PdAu7 (Fm-3m, #225) was studied in EAM (force field), where its bulk modulus equals 171 GPa.
BaLu2O4 (Fd-3m, #227) was studied in DFT-HSE06, where its volume equals 17 Å³ per atom.
ZnScIrPt (F-43m) was studied in SCAN+rVV10, where its volume equals 15 Å³ per atom.
Within DFT-HSE06, CaPbHfZrO6 (Cm) is found to have a highest zone-centre vibration of the computed cell of 798.9 cm⁻¹.
PtTe (R3m, #160) was studied in DFT-r2SCAN, where its density of states within about 0.2 eV of the Fermi level equals 0.432 states/eV per atom.
Within DFT-PBEsol, Al4N3As (Pmm2, #25) is found to have a formation energy of -1.0 eV per atom.
Within DFT-HSE06, CuZrGe (I4/mmm, #139) is found to have a density of states within about 0.2 eV of the Fermi level of 0.230 states/eV per atom.
Within DFT-PBEsol, Mg2AgGaTe4 (I-42m, #121) (under uniaxial strain of +4.5% in the [001] direction, other dimensions fixed) (remark: without LO-TO splitting) is found to have a highest zone-center phonon of 248 cm⁻¹.
Within DFT-PBEsol, Ta5Pb (Cmmm, #65) is found to have a density of states within about 0.2 eV of the Fermi level of 0.729 states/eV per atom, a shear modulus (Hill average) of 65.13 GPa, a Young's modulus (Hill average) of 175.2 GPa, a Poisson's ratio (Hill average) of 0.345, a longitudinal speed of sound in a polycrystal of 4.062 km/s and a transverse speed of sound in a polycrystal of 1.975 km/s.
Within PET-MAD-S 1.6 (machine-learned potential), V5Si (Cmmm, #65) is found to have a formation energy of -0.3 eV per atom.
Within DFT-PBEsol, zinc blende CdS (F-43m, #216) is found to have a highest zone-centre vibration of the computed cell of 285.0 cm⁻¹.
TiCo2Pt (P4/mmm) (-2.25% biaxial strain in the (001) plane, other dimensions held) was studied in SevenNet-l3i5 (machine-learned potential) (remark: without LO-TO splitting), where its highest zone-center phonon equals 258 cm⁻¹.
Within BEEF-vdW, SrBe2As2 (I4/mmm, #139) is found to have an electron effective mass of 0.56 electron masses.
Within DFT (LDA), Pd4AlGa3 (Im-3m, #229) is found to have a density of states within about 0.4 eV of the Fermi level of 0.359 states/eV per atom.
Within DFT-r2SCAN, LaAu2Sn2 (P21/m, #11) (remark: without LO-TO splitting) is found to have a highest zone-center phonon of 180 cm⁻¹.
Within HISS, SrYAgSe3 (Cmcm, #63) is found to have a computed band gap of 2.6 eV.
Ti2Ag (I4/mmm, #139) (-0.5% [001] uniaxial strain) was studied in EAM (force field), where its lowest optical phonon at the zone centre (negative if imaginary) equals 113.3 cm⁻¹.
K2CdGeO4 (I-4) was studied in DFT-PBEsol, where its formation energy equals -1.6 eV per atom.
Within evGW0@r2SCAN, CuAgAl2S2Se2 (P1, #1) is found to have a computed band gap of 2.4 eV.
Within DFT-r2SCAN, Cs2AuAs (Cmcm) is found to have a lowest optical phonon at the zone centre (negative if imaginary) of 31.32 cm⁻¹.
Within AM05, ScTiNi4 (F-43m, #216) is found to have a density of states within about 0.2 eV of the Fermi level of 0.944 states/eV per atom.
hexagonal CsMgCl3 (P63/mmc, #194) was studied in DFT-r2SCAN, where its computed smallest direct gap equals 6.109 eV. In the lab, CsMgCl3 (P63/mmc) shows a band gap of 8.5 eV.
Within r2SCAN+D3(BJ), 1T-TaS2 (P-3m1) is found to have a density of 7.022 g/cm³, a mean distance to the nearest neighbour of 2.464 Å, a lattice constant a of 3.362 Å, a lattice constant c of 5.920 Å and a mean distance from the S site to its 3 nearest neighbours of 2.464 Å. Measurements on TaS2 (P-3m1) find a density of 7.1 g/cm³ (1s, pycnometry) and a = 3.365 Å (1T).
AlAsO4 (P3121, #152) was studied in DFT (LDA), where its volume equals 13 Å³ per atom. As measured, it has a volume of 13.68 Å³/atom (diffraction).